Computed values

## FeCo2S4 (space group C2/m)
HSE06 hybrid DFT results
remark: doubtful: the cell isn't fully relaxed
E_form: -0.59 eV atom⁻¹

## Ta5Te2 (space group I4/mmm)
OFR2 results
remark: doubtful: it includes the strain energy of another functional's geometry
E_form: -0.20 eV atom⁻¹

## rhombohedral ordered PbS0.2Se0.4Te0.4 (space group R3m)
DFT (PBEsol) results
E_form: -0.47 eV atom⁻¹

## orthorhombic AgY (space group Cmcm)
DFT (PBEsol) results
E_form: -0.32 eV atom⁻¹
expt.: AgY (Pm-3m): formation enthalpy = -53.6 kJ/mol, or -0.278 eV/atom

## SbTiO3 (space group R3m)
MS2 results
remark: doubtful: it includes the strain energy of another functional's geometry
E_form: -2.11 eV atom⁻¹

## Ni6AlSe2 (space group I4mm)
DFT (PBEsol) results
E_form: -0.37 eV atom⁻¹

## trigonal Al3NbO14Si2Sr3 (space group P321)
DFT-LDA results
remark: doubtful: it includes the strain energy of another functional's geometry
E_form: -3.33 eV atom⁻¹

## orthorhombic Al4AsNP2 (space group Pmm2)
mBEEF results
E_form: -0.77 eV atom⁻¹